Calculated properties

| Crystal | Space group | Method | Cell volume per atom [Å3/atom] | lab value |
|---|---|---|---|---|
| Nb3WSe8 | Cm | r2SCAN+D4 | 22.1 | - |
| orthorhombic KZnScTe3 | Cmcm | r2SCAN+rVV10 | 30.4 | - |
| Ag2HgSiSe4 | I-4 | r2SCAN+rVV10 | 25.4 | - |
| tetragonal AgCuCdSiS4 | I-4 | r²SCAN | 20.5 | - |
| tetragonal MgHgSi2P4 | I-4 | r2SCAN+rVV10 | 20.8 | - |
| KCo(C2H8N2)(CO3)2·H2O | P2/c | r2SCAN+U+rVV10 | 9.5 | volume = 9.81 Å³/atom (173 K, diffraction) |
| tetragonal Gd2CoGa4Ge2 | I4/mmm | r²SCAN | 18.7 | - |
| CuMg2InSe4 | I-42m | r2SCAN+rVV10 | 25.1 | - |